{"formula": "trigonal Ga1 In3 Te4", "sg": "P31m, No. 157", "xc": "r2SCAN+rVV10", "E_f [eV atom⁻¹]": -0.42}
{"formula": "orthorhombic B2 Cd2 Rh5 Si1", "sg": "Pmc2₁, No. 26", "case": "H in an interstitial position (Hᵢ)", "xc": "r2SCAN meta-GGA", "binding energy for single-H insertion [eV]": -0.04, "ΔV_rel(H_i) [Å³]": 3.3, "net cell magnetic moment change ΔM for one added H atom [μ_B]": 0.00}
{"formula": "triclinic Ga4 Hg4 In1 K1 S6 Se6", "sg": "P1, No. 1", "xc": "r2SCAN meta-GGA", "net magnetization [μB/atom]": 0.00}
{"formula": "orthorhombic Ge7 O16 Si1", "sg": "Fmmm, No. 69", "xc": "r2SCAN meta-GGA", "bulk elastic modulus [GPa]": 259}
{"formula": "orthorhombic Ga2 In1 N3", "sg": "Cmc2₁, No. 36", "xc": "HSE06 hybrid DFT", "atomic volume [Å^3/atom]": 12.6}
{"formula": "Ca2CuH5", "sg": "Ama2", "xc": "r2SCAN+rVV10", "calculated density [g/cm3]": 2.72, "decomposition energy (negative if stable) [meV/atom]": -3, "crystal binding energy relative to isolated atoms [eV atom⁻¹]": 3.06}
{"formula": "tetragonal Nb1 O3 Tl1", "sg": "P4mm, No. 99", "xc": "DFT (PBEsol)", "net magnetization [μB/atom]": 0.00}
{"formula": "MgZrBi", "sg": "P4/nmm", "xc": "r2SCAN+rVV10", "E_f [eV atom⁻¹]": -0.45}
{"formula": "orthorhombic Cu2 Ni9 V3", "sg": "Cmmm, No. 65", "xc": "r2SCAN meta-GGA", "net magnetization [μB/atom]": 0.00}
{"formula": "trigonal Co3 Ir1 Pd4", "sg": "P3̄m1, No. 164", "xc": "r2SCAN meta-GGA", "maximum local moment m_max [μ_B]": 2.19, "μ0M [T]": 0.91, "absolute DOS spin polarization at EF [%]": 63, "E(lowest non-FM order) − E(FM) [meV per magnetic atom]": 11}
{"formula": "Ti3O", "sg": "P6/mmm", "case": "(10-10) surface", "xc": "r2SCAN meta-GGA", "γ_surf [J m-2]": 1.94}
{"formula": "tetragonal Al1 B2 W2", "sg": "I4̄m2, No. 119", "xc": "r2SCAN meta-GGA", "computed bandgap energy [eV]": 0.00}
{"formula": "trigonal Cd1 O6 Sb2", "sg": "P3̄1m, No. 162", "xc": "HSE06 hybrid DFT", "computed bandgap energy [eV]": 3.54, "experiment": "optical gap 3.48 eV (at an unstated temperature, from a diffuse-reflectance Tauc plot, on a powder)"}
{"formula": "orthorhombic Ag2 Al1 La1 S4", "sg": "I222, No. 23", "xc": "HSE06 hybrid DFT", "net magnetization [μB/atom]": 0.00}
{"formula": "triclinic Al3 O6 V1", "sg": "P1̄, No. 2", "xc": "r2SCAN+U", "E(lowest non-FM order) − E(FM) [meV per magnetic atom]": -18}
{"formula": "α-ZnP₂", "sg": "P4₃2₁2, No. 96", "case": "(0 0 1) face", "xc": "r2SCAN meta-GGA", "γ_surf [J m-2]": 0.62}